DFT results

hexagonal lithium peroxide (P63/mmc, no. 194) was studied in HSE06, where its calculated E_gap equals 4.45 eV. As measured, it has an optical gap of 3.0 eV (powder, 295 K, UV/Vis diffuse reflectance).

Within r2SCAN+rVV10, Y3As2Se (Immm, no. 71) is found to have a magnetic moment of 0.00 μB/atom.